Calculated properties

Within GGA-PBEsol, the (11-20) surface of MgCd2Zn2Te5 (R3m) (6.7 Å film) is found to have a calculated energy band gap of 1.7 eV. A (110)-oriented film of BSb (about 8 Å thick, with N for the outermost Sb) was studied in GGA-PBEsol (remark: doubtful: so small a gap may close between the k-points), where its calculated energy band gap equals 0.0 eV. The (100) surface of Mg5ZnO6 (C2/m) (9.0 Å film) was studied in GGA-PBE, where its calculated energy band gap equals 1.6 eV. Hf2O8SiSn (Pm) was studied in HSE, where its calculated energy band gap equals 4.6 eV. Within HSE06@PBE, MgCdZn2Te4 (Cm) is found to have a calculated energy band gap of 1.9 eV. A 2D sheet of AsB (P3m1) (1 layer) was studied in HSE06@PBE, where its calculated energy band gap equals 1.2 eV. Experimentally, bulk AsB (cubic, F-43m) has a band gap of 1.81 eV. A (001) slab of PdSe2 (Pa-3) (12.5 Å film) was studied in r²SCAN, where its calculated energy band gap equals 0.0 eV. Experiment gives bulk PdSe2 (layered pentagonal, Pbca) a band gap of 0.49 eV (300 K, photoconductor spectral response). Al3As5In2 (R3m) was studied in GGA-PBEsol, where its calculated energy band gap equals 0.5 eV. A (100) slab of O2Ti-II (6.9 Å film) was studied in HSE03, where its calculated energy band gap equals 3.7 eV. In experiments on O2Ti (Pbcn), the band gap is 3.18 eV (powder, nanostructure, valence-loss EELS and UV-VIS diffuse reflectance). Within PBE+D3(BJ), wurtzite AlAs is found to have a calculated energy band gap of 1.7 eV. In the lab, AlAs (F-43m) shows a band gap of 2.15 eV (300 K). Within GGA-PBE, Br3Cl3Cs2PbSn (Cmmm) is found to have a calculated energy band gap of 1.1 eV. alpha-HgI2 (P4_2/nmc) was studied in HSE, where its calculated energy band gap equals 2.0 eV. Experiment gives HgI2 (P42/nmc) a band gap of 2.1 eV (red tetragonal, 300 K). CuAu-type GaInP2 was studied in GGA-PBE, where its calculated energy band gap equals 0.8 eV. Measurements on GaInP2 (phase not stated) find a band gap of 1.8 eV. A (010) slab of GePb3Sn2 (Imm2) (7.0 Å film) was studied in GGA-PBEsol, where its calculated energy band gap equals 0.0 eV. A 2D sheet of BiI6Sb (R3) (3 layers) was studied in HSE06@PBE, where its calculated energy band gap equals 2.8 eV. Within HSE, a (110) slab of CdHgTe2 (Pmc2_1) (11.9 Å film) is found to have a calculated energy band gap of 1.4 eV. Within PBE+rVV10L, a 2D sheet of CuO2Sn (Cm) (1 layer) is found to have a calculated energy band gap of 0.0 eV. CdMgSe2 (R-3m) was studied in GGA-PBEsol, where its calculated energy band gap equals 0.5 eV. Ga2AlAsN2 (Pm) was studied in HSE (remark: doubtful: the cells may differ in a second way, such as a distortion that only some of them made, so their differences needn't come from the stated change), where its calculated energy band gap equals 0.0 eV. Within GGA-PBEsol, a (100) slab of NbSb2Ta (Imm2) (7.4 Å film) is found to have a calculated energy band gap of 0.0 eV. A (010) slab of GeNi2Si (Pmc2_1) (11.2 Å film) was studied in r2SCAN+rVV10, where its calculated energy band gap equals 0.0 eV. The (100) surface of WMoN2 (Imm2) (8.6 Å film) was studied in r²SCAN, where its calculated energy band gap equals 0.0 eV. A (001) slab of C3Nb2Ta (I4/mmm) (20.0 Å film) was studied in GGA-PBEsol, where its calculated energy band gap equals 0.0 eV. SSe5Sn3 (Cm) was studied in r2SCAN+D3(BJ), where its calculated energy band gap equals 1.0 eV. When SSe5Sn3 (alloy, P-3m1) is measured, the optical gap is 1.41 eV (300 K, piezoreflectance). The (10-11) surface of Ag4Te3 (R-3m) (3.6 Å film) was studied in GGA-PBEsol, where its calculated energy band gap equals 0.0 eV. Within PBE+D3(BJ), NbWS3Te (Pmm2) is found to have a calculated energy band gap of 0.0 eV. Ga4AlAsPSb3 (P1) was studied in PBE+D3, where its calculated energy band gap equals 0.2 eV. tungstenite (S2W) (P6_3/mmc) was studied in PBE0@PBE, where its calculated energy band gap equals 2.1 eV. As measured, it has a band gap of 1.3 eV (approximate). Within r²SCAN, a (100) slab of Hf4N3 (I4/mmm) (11.2 Å film) is found to have a calculated energy band gap of 0.0 eV. Al2GaIn2P5 (Pm) was studied in r2SCAN+D3(BJ)-ATM, where its calculated energy band gap equals 1.6 eV. Within PBE0@PBE, a 2D sheet of SSeSn2 (P2_1/m) (1 layer) is found to have a calculated energy band gap of 2.0 eV. A (001) slab of FRb (Fm-3m) (10.9 Å film) was studied in HSE06@PBE, where its calculated energy band gap equals 6.8 eV. Measurements on bulk FRb (NaCl structure, Fm-3m) find a band gap of 10.35 eV.